Calculated properties

Crystal  Space group  Functional  Remark  Result  experiment
AlEuCa₂O₅  P4mm  r²SCAN  -  maximum local moment m_max 6.05 μB; spontaneous magnetization 0.63 T; magnetic energy difference ΔE = E_other − E_FM (lowest-energy other order) 0.0 meV per magnetic atom  -
MnCoAs  P4/nmm  r²SCAN  -  maximum local moment m_max 3.75 μB; spontaneous magnetization 0.00 T; unsigned degree of spin polarisation at E_F 0.0 %; magnetic energy difference ΔE = E_other − E_FM (lowest-energy other order) -76 meV per magnetic atom  -
Fe₂CaBaO₅  P4/mmm  r²SCAN  -  maximum local moment m_max 3.58 μB; spontaneous magnetization 0.00 T; magnetic energy difference ΔE = E_other − E_FM (lowest-energy other order) -367 meV per magnetic atom  -
K₂CoVO₅H  P2₁  r²SCAN+U  -  maximum local moment m_max 2.47 μB; spontaneous magnetization 0.00 T; magnetic energy difference ΔE = E_other − E_FM (lowest-energy other order) -19.4 meV per magnetic atom  -
Sr₄LiAs₂Te  I4/mcm  GGA-PBE  -  maximum local moment m_max 0.03 μB; spontaneous magnetization 0.04 T; unsigned degree of spin polarisation at E_F 59 %; magnetic energy difference ΔE = E_other − E_FM (lowest-energy other order) 15 meV per magnetic atom  -
Mn5B16  P2/m  r²SCAN  the magnetic order is undecided  maximum local moment m_max 0.77 μB; spontaneous magnetization 0.03 T; unsigned degree of spin polarisation at E_F 24 %; magnetic energy difference ΔE = E_other − E_FM (lowest-energy other order) -7 meV per magnetic atom  -
GdCr3Si2  P6/mmm  r²SCAN  -  maximum local moment m_max 7.17 μB; spontaneous magnetization 0.00 T; unsigned degree of spin polarisation at E_F 0.0 %; magnetic energy difference ΔE = E_other − E_FM (lowest-energy other order) -198.1 meV per magnetic atom  -
Ni₂Y₃  C2/m  r²SCAN  -  maximum local moment m_max 0.07 μB; spontaneous magnetization 0.04 T; unsigned degree of spin polarisation at E_F 19 %; magnetic energy difference ΔE = E_other − E_FM (lowest-energy other order) 12 meV per magnetic atom  -
BaFeON  Cmce  r²SCAN  -  maximum local moment m_max 3.03 μB; spontaneous magnetization 0.00 T; magnetic energy difference ΔE = E_other − E_FM (lowest-energy other order) -467 meV per magnetic atom  -
cobalt(II) oxide (CoO)  Cmc2₁  r²SCAN+U  -  maximum local moment m_max 2.45 μB; spontaneous magnetization 0.00 T; magnetic energy difference ΔE = E_other − E_FM (lowest-energy other order) -80 meV per magnetic atom  CoO (NaCl type, Fm-3m): ordered moment 3.8 μB (for Co, extrapolated to 0 K)
TiCrMn₂S₆  C2  r²SCAN  -  maximum local moment m_max 4.10 μB; spontaneous magnetization 0.00 T; magnetic energy difference ΔE = E_other − E_FM (lowest-energy other order) -64 meV per magnetic atom  -
Gd2S3  Pnma  r²SCAN+rVV10  -  maximum local moment m_max 6.97 μB; spontaneous magnetization 0.00 T; magnetic energy difference ΔE = E_other − E_FM (lowest-energy other order) -4 meV per magnetic atom  -
CuMnBaP₂  I4̄m2  r²SCAN  -  maximum local moment m_max 3.62 μB; spontaneous magnetization 0.46 T; unsigned degree of spin polarisation at E_F 100 %; magnetic energy difference ΔE = E_other − E_FM (lowest-energy other order) 49 meV per magnetic atom  -
CoSr₄O₅  R3̄m  r²SCAN+U  -  maximum local moment m_max 2.37 μB; spontaneous magnetization 0.00 T; magnetic energy difference ΔE = E_other − E_FM (lowest-energy other order) -6 meV per magnetic atom  -
CoFe₄Re  P3  r²SCAN  -  maximum local moment m_max 2.76 μB; spontaneous magnetization 0.00 T; unsigned degree of spin polarisation at E_F 0.0 %; magnetic energy difference ΔE = E_other − E_FM (lowest-energy other order) -53 meV per magnetic atom  -
manganese telluride (MnTe)  P4/nmm  HSE  -  maximum local moment m_max 4.45 μB; spontaneous magnetization 0.00 T; magnetic energy difference ΔE = E_other − E_FM (lowest-energy other order) -216 meV per magnetic atom  MnTe (P63/mmc): ordered moment 4.62 μB (for Mn, at 2 K, by neutron diffraction, on a single crystal)